| Compound | Space group | Functional | Remark | Result | expt. |
|---|---|---|---|---|---|
| Zr<sub>2</sub>Ti<sub>3</sub>Ir | R-3m, no. 166 | SevenNet-0 (machine-learned potential) | - | single-crystal elastic constant C44 17.42 GPa; ν<sub>VRH</sub> 0.444; longitudinal sound speed in the polycrystalline material 4.650 km/s; polycrystalline transverse sound velocity 1.472 km/s; θ<sub>D</sub>^el 188.2 K | - |
| LaInSe2 | R-3m | PET-OMat-S (machine-learned potential) | - | single-crystal elastic constant C44 19.38 GPa; ν<sub>VRH</sub> 0.273; longitudinal sound speed in the polycrystalline material 3.287 km/s; polycrystalline transverse sound velocity 1.837 km/s; θ<sub>D</sub>^el 191.3 K | - |
| Au<sub>2</sub>In<sub>2</sub>BiSb | P-4m2, no. 115 | PET-OMat-S (machine-learned potential) | - | single-crystal elastic constant C44 6.19 GPa; ν<sub>VRH</sub> 0.439; longitudinal sound speed in the polycrystalline material 2.683 km/s; polycrystalline transverse sound velocity 0.886 km/s; θ<sub>D</sub>^el 100.5 K | - |
| DyCoSi | P4/nmm, no. 129 | PET-OMat-S (machine-learned potential) | - | single-crystal elastic constant C44 55.38 GPa; ν<sub>VRH</sub> 0.241; longitudinal sound speed in the polycrystalline material 4.558 km/s; polycrystalline transverse sound velocity 2.663 km/s; θ<sub>D</sub>^el 339.9 K | - |
| In2SbBi | I-42d | DFT-PBEsol | - | single-crystal elastic constant C44 22.97 GPa; ν<sub>VRH</sub> 0.306; longitudinal sound speed in the polycrystalline material 3.109 km/s; polycrystalline transverse sound velocity 1.644 km/s; θ<sub>D</sub>^el 165.3 K | - |
| Bi<sub>2</sub>ScAlO<sub>6</sub> | R-3, no. 148 | PET-OMat-S (machine-learned potential) | - | single-crystal elastic constant C44 64.36 GPa; ν<sub>VRH</sub> 0.240; longitudinal sound speed in the polycrystalline material 5.376 km/s; polycrystalline transverse sound velocity 3.144 km/s; θ<sub>D</sub>^el 446.8 K | - |
| HgMnSeTe | P3m1, no. 156 | PET-OMat-S (machine-learned potential) | not the ground state | single-crystal elastic constant C44 11.19 GPa; ν<sub>VRH</sub> 0.354; longitudinal sound speed in the polycrystalline material 3.025 km/s; polycrystalline transverse sound velocity 1.438 km/s; θ<sub>D</sub>^el 153.0 K | - |
| rhombohedral RaSnF6 | R-3 | PET-MAD-S 1.6 (machine-learned potential) | - | single-crystal elastic constant C44 11.28 GPa; ν<sub>VRH</sub> 0.292; longitudinal sound speed in the polycrystalline material 3.388 km/s; polycrystalline transverse sound velocity 1.837 km/s; θ<sub>D</sub>^el 245.4 K | - |
| Cd<sub>6</sub>SSe<sub>4</sub>Te | P3m1, no. 156 | Stillinger-Weber (force field) | - | single-crystal elastic constant C44 27.55 GPa; ν<sub>VRH</sub> 0.262; longitudinal sound speed in the polycrystalline material 4.007 km/s; polycrystalline transverse sound velocity 2.276 km/s; θ<sub>D</sub>^el 247.6 K | - |
| Mg<sub>2</sub>CdZnS<sub>4</sub> | P-4m2, no. 115 | PET-OMat-S+D3(BJ) (machine-learned potential) | - | single-crystal elastic constant C44 28.11 GPa; ν<sub>VRH</sub> 0.356; longitudinal sound speed in the polycrystalline material 5.186 km/s; polycrystalline transverse sound velocity 2.449 km/s; θ<sub>D</sub>^el 291.9 K | - |
| CdHg<sub>5</sub>S<sub>2</sub>Te<sub>4</sub> | P3m1, no. 156 | Stillinger-Weber (force field) | - | single-crystal elastic constant C44 15.67 GPa; ν<sub>VRH</sub> 0.343; longitudinal sound speed in the polycrystalline material 3.066 km/s; polycrystalline transverse sound velocity 1.500 km/s; θ<sub>D</sub>^el 160.4 K | - |
| LiCu<sub>2</sub>SbS<sub>4</sub> | I-42m, no. 121 | SevenNet-l3i5 (machine-learned potential) | - | single-crystal elastic constant C44 21.24 GPa; highest phonon frequency at q = 0 for the cell used in the calculation 356.2 cm⁻¹; ΔH<sub>mix</sub> relative to Cu<sub>3</sub>SbS<sub>4</sub> (I-42m) and Li<sub>3</sub>SbS<sub>4</sub> (I-42m) -2.924 meV per atom; ν<sub>VRH</sub> 0.353; longitudinal sound speed in the polycrystalline material 4.329 km/s; polycrystalline transverse sound velocity 2.065 km/s | - |
| LuCoH<sub>6</sub> | R-3m, no. 166 | SevenNet-l3i5 (machine-learned potential) | - | single-crystal elastic constant C44 19.51 GPa; ν<sub>VRH</sub> 0.371; longitudinal sound speed in the polycrystalline material 4.701 km/s; polycrystalline transverse sound velocity 2.131 km/s; θ<sub>D</sub>^el 373.2 K | - |
| TlCdRhI<sub>6</sub> | P312, no. 149 | PET-MAD-S 1.6 (machine-learned potential) | - | single-crystal elastic constant C44 7.10 GPa; ν<sub>VRH</sub> 0.316; longitudinal sound speed in the polycrystalline material 2.010 km/s; polycrystalline transverse sound velocity 1.043 km/s; θ<sub>D</sub>^el 101.8 K | - |
| HfZrTiN3 | P-6m2 | PET-MAD-S 1.6 (machine-learned potential) | - | single-crystal elastic constant C44 148.1 GPa; ν<sub>VRH</sub> 0.205; longitudinal sound speed in the polycrystalline material 7.289 km/s; polycrystalline transverse sound velocity 4.442 km/s; θ<sub>D</sub>^el 656.2 K | - |
| BaAu<sub>3</sub> | R-3m, no. 166 | PET-OMat-S (machine-learned potential) | - | single-crystal elastic constant C44 14.32 GPa; ν<sub>VRH</sub> 0.355; longitudinal sound speed in the polycrystalline material 2.625 km/s; polycrystalline transverse sound velocity 1.245 km/s; θ<sub>D</sub>^el 139.0 K | - |
| Al6WO12 | R-3 | MACE-MPA-0 (machine-learned potential) | - | single-crystal elastic constant C44 135.0 GPa; ν<sub>VRH</sub> 0.286; longitudinal sound speed in the polycrystalline material 8.360 km/s; polycrystalline transverse sound velocity 4.576 km/s; θ<sub>D</sub>^el 721.4 K | - |
| Mn<sub>2</sub>CoIn | P4mm, no. 99 | MACE-MPA-0 (machine-learned potential) | - | single-crystal elastic constant C44 88.50 GPa; ν<sub>VRH</sub> 0.251; longitudinal sound speed in the polycrystalline material 4.165 km/s; polycrystalline transverse sound velocity 2.403 km/s; θ<sub>D</sub>^el 331.4 K | - |
| MoRuNi2 | I4/mmm | PET-OMat-S (machine-learned potential) | - | single-crystal elastic constant C44 151.7 GPa; ν<sub>VRH</sub> 0.298; longitudinal sound speed in the polycrystalline material 6.085 km/s; polycrystalline transverse sound velocity 3.262 km/s; θ<sub>D</sub>^el 465.1 K | - |
| FrK<sub>2</sub>TaO<sub>4</sub> | I-42m, no. 121 | PET-MAD-S 1.6 (machine-learned potential) | - | single-crystal elastic constant C44 6.81 GPa; ν<sub>VRH</sub> 0.377; longitudinal sound speed in the polycrystalline material 3.125 km/s; polycrystalline transverse sound velocity 1.389 km/s; θ<sub>D</sub>^el 166.1 K | - |
| ordered ZnSe<sub>0.375</sub>Te<sub>0.625</sub> | P3m1, no. 156 | PET-OMAD-S (machine-learned potential) | - | single-crystal elastic constant C44 20.74 GPa; ν<sub>VRH</sub> 0.298; longitudinal sound speed in the polycrystalline material 3.923 km/s; polycrystalline transverse sound velocity 2.104 km/s; θ<sub>D</sub>^el 236.5 K | - |
| Ga<sub>2</sub>S<sub>2</sub>Te | I4<sub>1</sub>md, no. 109 | PET-OMAD-S (machine-learned potential) | - | single-crystal elastic constant C44 22.20 GPa; ν<sub>VRH</sub> 0.212; longitudinal sound speed in the polycrystalline material 3.533 km/s; polycrystalline transverse sound velocity 2.136 km/s; θ<sub>D</sub>^el 240.1 K | - |
| Zn<sub>3</sub>Al<sub>2</sub>S<sub>5</sub>Se | R3, no. 146 | MACE-MPA-0 (machine-learned potential) | - | single-crystal elastic constant C44 23.49 GPa; ν<sub>VRH</sub> 0.281; longitudinal sound speed in the polycrystalline material 4.999 km/s; polycrystalline transverse sound velocity 2.761 km/s; θ<sub>D</sub>^el 327.1 K | - |
| MoP | P-6m2, no. 187 | PET-OMAD-S (machine-learned potential) | - | single-crystal elastic constant C44 161.2 GPa; ν<sub>VRH</sub> 0.281; longitudinal sound speed in the polycrystalline material 7.002 km/s; polycrystalline transverse sound velocity 3.864 km/s; θ<sub>D</sub>^el 531.0 K | Debye temperature 573 K (hexagonal WC-type, single crystal, calorimetric, specific heat) |